Calculated properties

GeSb2Te4 (R-3m), +1% biaxial strain in the (0001) plane by GGA-PBEsol => theoretical bandgap energy 0.00 eV
TiNbMoN3 (P3m1, trigonal) by SevenNet-0 (machine-learned potential) => lowest zone-centre optic mode frequency (negative when imaginary) 88.25 1/cm
Ti2Sn (P6_3/mmc, hexagonal) by PET-OMat-S (machine-learned potential) => V/N 18.4 Å^3/atom [experiment: volume = 17.81 Å³/atom (diffraction)]
Sn2HfRuO6 (P4/mmm, tetragonal) by RPBE => V/N 13.6 Å^3/atom
W3HfS8 (P-6m2) by LDA => theoretical bandgap energy 0.00 eV
MnCoF4 (Cmm2), -1.6% uniaxial strain along [010] by GGA-PBE => V/N 12.6 Å^3/atom
AgTaO3 (Pm-3m, cubic), lattice parameters set to KTaO3 values by LDA => theoretical Eg^dir 2.051 eV
Ge3SiO8 (P2), -0.5% biaxial strain in the (001) plane by r²SCAN => electron effective mass 0.29 m_e
MgCdHg2Se4 (Pmm2, orthorhombic) by GGA-PBEsol => ΔHf -0.57 eV atom⁻¹
ZnCl2 (R-3m, rhombohedral) by LDA => C33 37.66 GPa, C44 7.55 GPa, νH 0.293
ZrSiO4 (C2/m, monoclinic) by GGA-PBEsol => V/N 12.1 Å^3/atom [experiment: ZrSiO4 (I41/amd): volume = 10.88 Å³/atom (diffraction)]
KNaH2Te2 (Pm, monoclinic) by GLLB-SC (remark: doubtful) => electron effective mass 0.81 m_e